Computed values

PBEsol0 gives a sheet of orthorhombic Ga2AlN3 [Fmm2] (1 layer) an electron affinity (EA) of 1.93 eV.

In experiments on GaCuSe2 (I-42d), the electron affinity is 4 eV. LDA predicts that the (110) facet of chalcopyrite GaCuSe2 (6.0 Å film) has an electron affinity (EA) of 4.84 eV.

PBEsol predicts that the (11-20) facet of rhombohedral ordered InP0.4As0.6 [R3m] (6.4 Å film) has an electron affinity (EA) of 4.59 eV.

PBEsol gives the (11-20) facet of trigonal SnGe2 [P3m1] (6.3 Å film, hydrogen-capped) an electron affinity (EA) of 3.65 eV.

PBEsol predicts that the (11-20) facet of rhombohedral NbNaO3 [R3c] (5.4 Å film) has an electron affinity (EA) of 2.08 eV.

revPBE predicts that the (001) facet of monoclinic Cd2P3I [C2/c] (3.7 Å film) has an electron affinity (EA) of 3.37 eV.

In experiments on Te (P3121), the electron affinity is 4.6 eV. PBE+D3(BJ) predicts that the (0001) surface of trigonal Te [P3121] (17.9 Å film) (remark: doubtful) has an electron affinity (EA) of 5.13 eV.

PBEsol gives the (11-20) facet of trigonal ordered In0.5Ga0.5As0.5Sb0.5 [P3m1] (6.4 Å film) an electron affinity (EA) of 4.59 eV.

PBE gives the (010) facet of marcasite-type FeSe2 (14.5 Å film) (remark: doubtful) an electron affinity (EA) of 4.89 eV.

PBEsol predicts that the (100) facet of monoclinic AlGaS3 [C2/m] (15.1 Å film) has an electron affinity (EA) of 5.36 eV.

vdW-DF-C09 predicts that the (100) facet of orthorhombic AlFeF5 [Immm] (7.2 Å film) has an electron affinity (EA) of 4.68 eV.

r2SCAN gives the (110) facet of orthorhombic ordered Ge0.5Si0.5O2 [C222_1] (5.0 Å film) an electron affinity (EA) of 3.77 eV.

PBEsol predicts that the (100) surface of CsSrBr3 [Pnma] (12.6 Å film) has an electron affinity (EA) of 2.55 eV.

PBEsol predicts that a sheet of ScGeBiTe4 (remark: doubtful) has an electron affinity (EA) of 4.82 eV.

PBE+D3 predicts that a sheet of ordered InTe0.5S0.5 has an electron affinity (EA) of 3.57 eV.

Measurements on InSe (layered, R3m) find an electron affinity of 4.45 eV (few layers). LDA predicts that a sheet of epsilon-InSe [P-6m2] (1 layer) has an electron affinity (EA) of 4.46 eV.

vdW-DF-cx predicts that a sheet of monoclinic ordered W0.5Mo0.5S2 [C2/m] (2 layers) has an electron affinity (EA) of 4.09 eV.

PBEsol gives the (11-20) facet of rhombohedral MgCaLi4Si2 [R3m] (6.7 Å film) an electron affinity (EA) of 3.30 eV.

PBEsol predicts that the (001) facet of orthorhombic HfPbO3 [Pnma] (8.7 Å film) has an electron affinity (EA) of 3.48 eV.

PBE gives the (010) facet of orthorhombic TiAg2BaSe4 [I222] (7.5 Å film) an electron affinity (EA) of 4.34 eV.

LDA gives the (100) facet of tetragonal CdK2SiSe4 [I-4] (3.8 Å film) an electron affinity (EA) of 3.76 eV.

HSE03 gives the (001) facet of wolframite-type TaScO4 (5.1 Å film) an electron affinity (EA) of 3.54 eV.

MS2 predicts that the (11-20) surface of K4ZnPAs [R3m] (11.3 Å film) has an electron affinity (EA) of 1.99 eV.

PBE predicts that a sheet of trigonal WSeTe [P-3m1] (1 layer) (remark: doubtful) has an electron affinity (EA) of 3.14 eV.

PBEsol gives the (11-20) surface of CaCuP [P63/mmc] (4.0 Å film) an electron affinity (EA) of 2.90 eV.

PBE gives the point defect Pb_{Ti} in a sheet of TiCl3 (1 in 8) an electron affinity (EA) of 5.32 eV.

PBE gives the (11-20) facet of trigonal GeSi5 [P3m1] (3.9 Å film, hydrogen-capped) an electron affinity (EA) of 2.97 eV.

PBE gives the (100) facet of orthorhombic GaIn2As3 [Imm2] (8.4 Å film) an electron affinity (EA) of 3.90 eV.

LDA gives the (100) facet of tetragonal Cd3F2Br4 [I4/mmm] (11.9 Å film) an electron affinity (EA) of 5.11 eV.

PBEsol predicts that the (11-20) facet of trigonal GaInNSb [P3m1] (7.7 Å film) has an electron affinity (EA) of 4.37 eV.

r2SCAN predicts that the (001) facet of monoclinic MgGeO3 [C2/m] (11.9 Å film) has an electron affinity (EA) of 4.37 eV.

WC gives a sheet of ordered Mo0.25W0.75Se2 an electron affinity (EA) of 3.67 eV.